Nb₃Sn₂ [R3̄m]
functional: r2SCAN
formation enthalpy: -0.08 eV per atom

bracewellite (CrO(OH))
functional: r2SCAN+U+rVV10
atomic volume: 8.1 Å³ per atom
observed: CrO(OH) (Pmn21): volume = 7.82 Å³/atom (diffraction)

Li₂LaAlO₄ [I4̄2m]
functional: r2SCAN
formation enthalpy: -2.99 eV per atom

LaNb3O6 [P-62m]
functional: G0W0 from r2SCAN, before the exciton
computed Eg (G0W0, no excitonic correction): 1.95 eV